First-principles data

When åkermanite-type CuSr₂Si₂O₇ is calculated with r2SCAN+D4, the E_form is -2.85 eV atom⁻¹. We ran r2SCAN+D3(BJ)-ATM on Zn₄Mg₄SeTe₇ [Pmm2, No. 25] and found that its cell volume per atom is 29.8 Å³/atom. When the ordered Zr₀.₂Ti₀.₈Fe(110) surface [P4/mmm, No. 123] (t_film = 8.4 Å) is calculated with DFT-HSE06 (remark: doubtful: it includes the strain energy of another functional's geometry), the surface formation energy is 3.09 J/m^2. When the (112̄0) face of LaInO₃ (lanthanum indium oxide) [P6₃/mmc, No. 194] (t_film = 7.6 Å) is calculated with MACE-MPA-0+D3(BJ) (machine-learned potential), the surface formation energy is 1.19 J/m^2. We ran DFT (LDA) on Sc₆GeTe₃S₂ [C2, No. 5] and found that its density of states N(E) averaged over approximately E_F ± 0.4 eV is 0.519 states/eV per atom. We ran r2SCAN+SOC on Sc₃Zn₄Si₂ (scandium zinc silicide) [P31m, No. 157] and found that its density of states N(E) averaged over approximately E_F ± 0.4 eV is 0.346 states/eV per atom. When the intermetallic Sc₄PdIn₃(110) surface [P4/mmm, No. 123] (t_film = 4.6 Å) is calculated with DFT-PBEsol, the work function φ is 3.68 eV. We ran DFT-PBEsol on the intermetallic Ta₃W₃Mo₂(010) surface [Immm, No. 71] (t_film = 11.3 Å) and found that its density of states N(E) averaged over approximately E_F ± 0.2 eV is 0.618 states/eV per atom. When Zr substituting for Y in YAG (Y3Al5O12) [Ia-3d] (1 in 12) is calculated with DFT-HSE06, the ΔE_sub is 2.20 eV. We ran DFT-PBEsol on the intermetallic SrCo₂Ga₂(100) surface [P4/nmm, No. 129] (t_film = 4.2 Å) and found that its magnetic moment per atom is 0.24 Bohr magnetons per atom. When Pd6Se7Cl [P21/m] (middle pair) is calculated with DFT-PBEsol, the density of states N(E) averaged over approximately E_F ± 0.4 eV is 0.551 states/eV per atom and the pair interaction energy (negative = attractive) is 0.051 eV. We ran r2SCAN+rVV10 on an atomically thin sheet of YSiTe₃ [P3̄1m, No. 162] (3L) and found that its valence band maximum below the vacuum level is 5.92 eV. When intermetallic V₅Pd₇ [C2/m, No. 12] is calculated with DFT-HSE06 (remark: doubtful: it includes the strain energy of another functional's geometry), the E_form is -0.26 eV atom⁻¹. When Mn₂CoGe (manganese cobalt germanide) [F4̄3m, No. 216] is calculated with DFT-r2SCAN (remark: doubtful: the run may have ended in a false, metastable or unconverged electronic or spin state), the density of states N(E) averaged over approximately E_F ± 0.4 eV is 0.603 states/eV per atom and the degree of spin polarisation around E_F is -38.65 %. When the (10-11) surface of Y4SeS2 [R-3m] (10.0 Å film) is calculated with DFT-r2SCAN, the density of states N(E) averaged over approximately E_F ± 0.2 eV is 0.636 states/eV per atom. When CaFeCoC2 [I-4m2] is calculated with DFT-PBEsol, the density of states N(E) averaged over approximately E_F ± 0.4 eV is 0.418 states/eV per atom. When intermetallic Nb₇Mn₆ [R3̄m, No. 166] is calculated with DFT-r2SCAN (remark: doubtful: two programs disagree under PBEsol), the magnetic moment per atom is 0.83 Bohr magnetons per atom. We ran DFT-PBEsol on a neutral P antisite on the Ga site (P_Ga) (next to 3 As and 1 P) in Al₅Ga₂PAs₆ [Cm, No. 8] (28-atom host supercell) and found that its theoretical maximum gap around the Fermi energy is 0.309 eV and its theoretical energy gap between occupied and unoccupied states is 0.016 eV. We ran DFT-PBEsol on a neutral vacancy on the Hf sublattice (v_Hf) (site 1 of 2) in VHfTaC₃ (vanadium hafnium tantalum carbide) [P3m1, No. 156] (48-atom host supercell) and found that its density of states N(E) averaged over approximately E_F ± 0.4 eV is 0.300 states/eV per atom. When a Mg atom occupying a Ca lattice site (Mg_Ca) in SrCa₂As₂ (strontium calcium arsenide) [P3̄m1, No. 164] (site fraction 1/12) is calculated with DFT-PBEsol, the ΔE_sub is 0.70 eV. We ran r2SCAN+D3(BJ) on the intermetallic TaAu₄(110) surface [I4/mmm, No. 139] (t_film = 6.2 Å) and found that its surface formation energy is 1.84 J/m^2. We ran DD-r2SCANH on a S atom occupying an As lattice site (S_As) (site 1 of 2) in CaAsSe₃ [P1, No. 1] (site fraction 1/6) (remark: doubtful) and found that its theoretical maximum gap around the Fermi energy is 0.582 eV. We ran DFT-r2SCAN on Mg₂HfTi₃O₁₀ (magnesium hafnium titanium oxide) [Cm, No. 8] (remark: doubtful) and found that its directional harmonic mean hole mass ⟨1/m_h*⟩⁻¹ is 1.103 mₑ. When a neutral interstitial H atom (Hᵢ) in LaRh₂ZnSi (lanthanum rhodium zinc silicide) [P4/nmm, No. 129] (30-atom host supercell) is calculated with DFT-HSE06, the density of states N(E) averaged over approximately E_F ± 0.4 eV is 0.324 states/eV per atom. We ran DFT-PBEsol on a neutral N vacancy (site 2 of 2) in In4N2PAs [P3m1] (32-atom cell) and found that its density of states N(E) averaged over approximately E_F ± 0.4 eV is 0.165 states/eV per atom. When intermetallic Pd₁₂Al₃Cd [Im3̄m, No. 229] is calculated with LAK, the density of states N(E) averaged over approximately E_F ± 0.4 eV is 0.708 states/eV per atom. We ran DFT-r2SCAN on a neutral Rh vacancy in Sc4RhPd2Au [R-3m] (32-atom cell, from the pure elements) and found that its formation energy E_f is 2.47 eV. We ran DFT-HSE06 on a neutral vacancy on the Fe sublattice (V_Fe) in Ba₃SrFe₂O₉ (barium strontium iron oxide) [P3̄m1, No. 164] (relative to the pure elements, supercell of 45 atoms) (remark: not the ground state; doubtful: it includes the strain energy of another functional's geometry) and found that its formation energy E_f is 9.38 eV. We ran DFT-HSE06 on a neutral Pt vacancy in BaPtZn [P63/mmc] (36-atom cell, from the pure elements) (remark: doubtful: it includes the strain energy of another functional's geometry) and found that its formation energy E_f is 1.89 eV. We ran DFT-r2SCAN on Co5NiCu10 [Amm2] and found that its mean interatomic distance between cobalt and its 12 nearest neighbouring atoms is 2.521 Å. When Cd₃S₂Te [Imm2, No. 44] is calculated with DFT-HSE06, the theoretical bandgap is 1.39 eV. When intermetallic HfPd₃ [R3̄m, No. 166] is calculated with PET-MAD-S 1.6 (machine-learned potential), the cell volume per atom is 15.8 Å³/atom. In experiments on HfPd3 (P63/mmc), the volume is 15.57 Å³/atom (diffraction).